N12 run on ordered Ga0.4Al0.6N in R3m, Va_N⁰ defect (site 5 of 5), calculated in a cell of 40 atoms (remark: doubtful: the moment doesn't fit the electron count, so bands are partly filled on this k-mesh) finished: calculated maximum gap around the Fermi energy = 2.191 eV, calculated electronic gap between occupied and empty levels = 0.000 eV [expt.: Ga0.4Al0.6N (alloy, wurtzite, P63mc): band gap = 4.72 eV (film, 295 K, optical transmission)]
HSE06 run on magnesium orthogermanate (Mg2GeO4) in I4_1/amd, Ru_Ge defect, 1 out of 4 finished: calculated maximum gap around the Fermi energy = 2.581 eV, calculated electronic gap between occupied and empty levels = 2.581 eV [expt.: Mg2GeO4 (spinel, Fd-3m): optical gap = 5.1 eV (film, spectroscopic ellipsometry)]
PBEsol run on silver aluminium sulfide (AgAlS2) in P3m1, Hg_Al defect, 1 out of 9 finished: calculated maximum gap around the Fermi energy = 1.263 eV, calculated electronic gap between occupied and empty levels = 0.000 eV [expt.: undoped AgAlS2 (I-42d): band gap = 3.13 eV (single crystal, room-temperature gap)]
r2SCAN+rVV10 run on ordered Mg0.125Hg0.25Zn0.625S in P3m1, Ga_Zn defect (site 4 of 5), 1 out of 15 finished: calculated maximum gap around the Fermi energy = 0.817 eV, calculated electronic gap between occupied and empty levels = 0.000 eV